DFT results

Q: What does r2SCAN give for tetragonal ordered Hf$_{0.5}$Ti$_{0.5}$PdCuAl (space group P$\bar{4}$m2)?
A: The lattice constant a is 4.379 Å, the lattice constant c is 6.201 Å, the density is 8.661 g/cm³, the mean distance to the nearest neighbour is 2.660 Å and the mean distance from Hf to its 14 nearest neighbours is 2.884 Å.

Task: estimate the r2SCAN+rVV10 result for orthorhombic Bi1 O8 Sb1 Y2 (space group Cmmm).
Answer: volume 13.7 Å³ per atom

Q: What does HSE06 give for monoclinic Au1 Ba1 Sb1 Se3 (space group P2$_1$/m) (remark: doubtful: it includes the strain energy of another functional's geometry)?
A: The formation energy is -0.84 eV per atom.

Q: What does PET-OMat-S (machine-learned potential) give for orthorhombic Ti-Cu-In-Pb compound Ti$_6$Cu$_4$InPb$_5$ (space group Amm2) (remark: doubtful: the cell and its end members may not have kept one structure)?
A: The energy of mixing from Ti3Cu2In3 and Ti3Cu2Pb3 in the P-62m structure is 1.979 meV/atom.

Q: What does r2SCAN+D3(BJ)-ATM give for a neutral F vacancy (VF) in rhombohedral strontium palladium fluoride SrPdF$_6$ (space group R$\bar{3}$) (32-atom host supercell, chemical potentials taken from the elemental phases) (remark: doubtful: it includes the strain energy of another functional's geometry)?
A: The formation energy is 2.68 eV.

Q: What does HISS give for a (11$\bar{2}$0)-oriented surface of rhombohedral cobalt osmium fluoride CoOsF$_6$ (space group R$\bar{3}$) (13.0-Å-thick slab)?
A: The calculated band gap is 2.59 eV.

Task: estimate the r2SCAN result for a thin (001)-oriented layer of Au-Ag-In compound Au$_4$Ag$_3$In$_2$ (thickness ≈ 8 Å, indices referred to the ordered cell, Cu substituted for the outermost Ag) (remark: doubtful).
Answer: work function 4.20 eV

Task: estimate the HSE12 result for orthorhombic S2 Te1 Y2 (space group Immm).
Answer: shear modulus (Hill average) 24.43 GPa, Young's modulus (Hill average) 63.25 GPa, Poisson's ratio (Hill average) 0.294, longitudinal speed of sound in a polycrystal 4.539 km/s, transverse speed of sound in a polycrystal 2.450 km/s and elastic Debye temperature 261.6 K

Q: What does r2SCAN give for a (11$\bar{2}$0)-oriented surface of trigonal O6 Sb1 Te1 Tl1 (space group P312) (5.3-Å-thick slab)?
A: The electron affinity is 4.15 eV.

Q: What does MS-PBEl give for monoclinic cesium zinc indium phosphide CsZnInP$_2$ (space group C2/m) (remark: doubtful: it includes the strain energy of another functional's geometry)?
A: The formation energy is -0.32 eV per atom.

Task: estimate the HSEsol result for tetragonal Ir-Pd compound Ir$_4$Pd$_5$ (space group I4/mmm).
Answer: density of states within about 0.4 eV of the Fermi level 0.931 states/eV per atom

Q: What does r2SCAN give for a (001) film of SrGe (about 10 Å thick, with Ba for the outermost Sr)?
A: The density of states within about 0.2 eV of the Fermi level is 0.435 states/eV per atom.

Q: What does r2SCAN+rVV10 give for a Bi-on-Te substitution (BiTe) (site 2 of 7) in monoclinic ordered WS$_{0.25}$Te$_{1.75}$ (space group Cm) (1 out of 14)?
A: The substitution energy is 1.53 eV.

Q: What does PBEsol give for cubic U-Pd-Au compound UPdAu$_4$ (space group F$\bar{4}$3m)?
A: The lattice constant a is 7.611 Å, the density is 17.06 g/cm³, the mean distance to the nearest neighbour is 2.841 Å and the mean distance from Pd to its 16 nearest neighbours is 3.190 Å.

Task: estimate the HSE06 result for Zr3Ti2TaN6 (space group C2/m) (remark: doubtful: it includes the strain energy of another functional's geometry).
Answer: formation energy -1.67 eV per atom

Task: estimate the r2SCAN result for a neutral Fe interstitial (Fe$_\text{i}$) in tetragonal gadolinium iron silicide GdFeSi (space group P4/nmm) (24-atom host supercell, chemical potentials taken from the elemental phases) (remark: doubtful).
Answer: formation energy 2.39 eV

Task: estimate the PBEsol result for a neutral Te vacancy (VTe) (site 7 of 7) in triclinic lead cadmium tin telluride Pb$_3$CdSn$_3$Te$_7$ (space group P1) (28-atom host supercell, chemical potentials taken from the elemental phases).
Answer: formation energy 1.98 eV

Task: estimate the r2SCAN result for a Sb-on-B substitution (SbB) in hexagonal magnesium boronitride (1 out of 6).
Answer: substitution energy 5.04 eV

Task: estimate the LDA result for a Ni-on-Al substitution (NiAl) in rhombohedral titanium aluminum carbide Ti$_3$AlC (space group R$\bar{3}$m) (1 out of 7).
Answer: density of states within about 0.4 eV of the Fermi level 0.687 states/eV per atom

Q: What does r2SCAN+D3(BJ) give for a substitutional N impurity (NP) in orthorhombic black elemental phosphorus (1 out of 24)?
A: The calculated gap between filled and empty levels is 0.143 eV.

Task: estimate the PBEsol result for monoclinic barium nickel silicide BaNiSi$_2$ (space group P2$_1$/m).
Answer: lattice constant a 4.470 Å, lattice constant b 4.083 Å, lattice constant c 8.883 Å, density 5.337 g/cm³, mean distance to the nearest neighbour 2.576 Å and mean distance from Si to its 3 nearest neighbours 2.431 Å

Q: What does HSE06 give for a Pt-on-vanadium substitution (Pt$_\text{V}$) in C15 TaV$_2$ (space group Fd$\bar{3}$m) (1 out of 16)?
A: The density of states within about 0.4 eV of the Fermi level is 0.369 states/eV per atom.

Q: What does PBEsol give for a neutral Y antisite on the Sc site (YSc) in monoclinic ordered YSc$_{0.5}$Ga$_{0.5}$N$_2$ (space group C2/m) (simulation box of 32 atoms)?
A: The calculated widest gap near the Fermi level is 0.488 eV and the calculated gap between filled and empty levels is 0.488 eV.

Q: What does LDA give for a (100)-oriented surface of tetragonal Ti-In compound TiIn$_3$ (space group I4/mmm) (8.3-Å-thick slab)?
A: The work function is 4.48 eV.

Q: What does HSE06+D3(BJ) give for a Ge-on-Sn substitution (GeSn) (next to 5 Se and 1 Te) in monoclinic ordered SnSe$_{1.5}$Te$_{0.5}$ (space group Pm) (1 out of 8) (remark: doubtful: it includes the strain energy of another functional's geometry)?
A: The substitution energy is 0.95 eV.

Q: What does HSE06 give for a Se-on-As substitution (SeAs) in monoclinic ordered ScP$_{0.25}$As$_{0.25}$Sb$_{0.5}$ (space group P2/m) (1 out of 4) (remark: doubtful: it includes the strain energy of another functional's geometry)?
A: The substitution energy is -0.72 eV.

Task: estimate the mBEEF result for Pb2CdSSe2 (space group I4mm).
Answer: calculated band gap 0.24 eV

Q: What does OFR2 give for a neutral Sn vacancy (VSn) (next to 3 Au and 1 Cu) in triclinic Au-Cu-In-Sn compound Au$_4$CuInSn$_6$ (space group P1) (simulation box of 24 atoms)?
A: The density of states within about 0.4 eV of the Fermi level is 0.416 states/eV per atom.

Task: estimate the revM11 result for an In-on-Bi substitution (InBi) (7-fold site) in triclinic bismuth orthoniobate (space group P$\bar{1}$) (1 out of 4).
Answer: calculated widest gap near the Fermi level 9.435 eV and calculated gap between filled and empty levels 9.435 eV
In experiments on BiNbO4 (P-1), the optical gap is 3.36 eV (at an unstated temperature, by diffuse reflectance, on a polycrystal).

Q: What does PBEsol give for tetragonal europium cobalt silicide EuCo$_2$Si$_2$ (space group I4/mmm)?
A: The elastic constant C13 is 82.45 GPa, the elastic constant C33 is 178.7 GPa, the elastic constant C44 is 107.4 GPa, the largest spin moment on one atom is 6.591 μB, the Poisson's ratio (Hill average) is 0.217 and the longitudinal speed of sound in a polycrystal is 5.812 km/s.

Q: What does BLYP give for a (100)-oriented surface of tetragonal Pt-In compound Pt$_3$In (space group I4/mmm) (8.1-Å-thick slab) (remark: doubtful: it includes the strain energy of another functional's geometry)?
A: The surface energy is 0.72 J/m².

Task: estimate the HISS result for a (100) film of TaCo2Ni (about 9 Å thick) (remark: doubtful).
Answer: work function 4.40 eV